Computed values

tetragonal Na4CdTl3 (space group P-4m2) by DFT-PBE -> volume 27.3 Å³ per atom
Ti2TaNbN4 (space group R3m), +1.6% biaxial strain in the (0001) plane by DFT-PBEsol -> volume 10.1 Å³ per atom
cubic perovskite PbSnO3 (space group Pm-3m) by MACE-MPA-0 (machine-learned potential) -> volume 14.0 Å³ per atom [measured: PbSnO3 (Fd-3m): volume 15.39 Å³/atom (diffraction)]
ZrYAg6 (space group R-3m) by DFT-PBEsol -> volume 18.6 Å³ per atom
trigonal Ge2Si3C3Sn2 (space group P3m1) by rev-vdW-DF2 -> volume 16.7 Å³ per atom
trigonal ordered Mg0.5Zn0.5O (space group P3m1), uniaxial [0001] strain of +1.2% by DFT (LDA) -> volume 11.4 Å³ per atom
rhombohedral TiBiFe2O6 (space group R3), at a pressure of 12 GPa by PET-OMat-S (machine-learned potential) -> volume 10.9 Å³ per atom
tetragonal TiWRh2 (space group P4/mmm), under biaxial strain of +0.8% in the (001) plane by CHGNet 0.3.0 (machine-learned potential) -> volume 15.1 Å³ per atom
orthorhombic CuCoPtNi (space group Pmmm) by DFT (LDA) -> volume 11.6 Å³ per atom
hexagonal GaBNAs (space group P-6m2), at a pressure of 1.5 GPa by PBEsol+D3(BJ) (remark: doubtful: it relaxed to a cell whose proportions differ from the given one's by over 8%) -> volume 15.3 Å³ per atom
orthorhombic Ti3NbSi2C2 (space group Pmmm), at a pressure of 16 GPa by DFT-r2SCAN -> volume 12.1 Å³ per atom
monoclinic ordered Ta0.25Nb0.75As0.5P0.5 (space group Cm) by PET-OMAD-S (machine-learned potential) -> volume 16.4 Å³ per atom
orthorhombic InB2Sb3 (space group Imm2) by PET-MAD-S 1.6 (machine-learned potential) -> volume 22.5 Å³ per atom
fcc Ag, at a pressure of 3 GPa by PBE+D3(BJ) -> volume 16.4 Å³ per atom [measured: Ag (Fm-3m) at ambient pressure: volume 17.05 Å³/atom (293 K, diffraction)]
trigonal Ga2SiTe (space group P3m1), under biaxial strain of +2% in the (0001) plane by PET-OMat-S+D3(BJ) (machine-learned potential) -> volume 26.4 Å³ per atom
cubic AgCu2Sb (space group F-43m) by PET-OMat-S (machine-learned potential) -> volume 16.9 Å³ per atom
Zr3SiO8 (space group P2/m) by rigid-ion Morse (force field) -> volume 11.7 Å³ per atom
tetragonal ScCuCr2S4 (space group P4/mmm), at a pressure of 5 GPa by DFT-r2SCAN -> volume 15.7 Å³ per atom
cubic ordered In0.75Ga0.25P (space group P-43m) by DFT-PBE -> volume 25.0 Å³ per atom
trigonal In3As2Sb (space group P3m1) by DFT-PBEsol -> volume 30.3 Å³ per atom
hexagonal Ta3SnTe6 (space group P63/mcm) by DFT-PBEsol -> volume 28.3 Å³ per atom
CuSnO3 (space group C2/m) by SevenNet-l3i5 (machine-learned potential) -> volume 13.4 Å³ per atom
monoclinic CeHfO4 (space group C2/c) by DFT-PBEsol -> volume 12.5 Å³ per atom
tetragonal ordered Cd0.25Zn0.75S0.5Te0.5 (space group P-4m2), under biaxial strain of +0.8% in the (001) plane by Stillinger-Weber (force field) -> volume 25.2 Å³ per atom
CaMg2As2 (space group P-3m1) by PET-OMat-S (machine-learned potential) -> volume 23.8 Å³ per atom [measured: volume 23.26 Å³/atom (diffraction)]
Ga3PAsSb (space group Imm2), +1% biaxial strain in the (001) plane by PET-OMat-S+D3(BJ) (machine-learned potential) -> volume 24.1 Å³ per atom
YCoGa5 (space group P4/mmm) by DFT-PBE -> volume 17.5 Å³ per atom
tetragonal Hf3Zr3TiN7 (space group I4mm), under biaxial strain of -1.2% in the (100) plane by DFT-PBE -> volume 11.4 Å³ per atom
tetragonal BaBiO2Br (space group I4mm) by PET-OMAD-S (machine-learned potential) -> volume 22.0 Å³ per atom
hexagonal SiO2 (space group P6422) by PET-OMAD-S (machine-learned potential) -> volume 13.9 Å³ per atom [measured: volume 13.23 Å³/atom (diffraction)]
hexagonal FeTe by DFT (LDA) (remark: doubtful) -> volume 17.7 Å³ per atom [measured: volume 17.67 Å³/atom (diffraction)]
trigonal CdZn2Se3 (space group P3m1) by DFT-PBEsol -> volume 24.1 Å³ per atom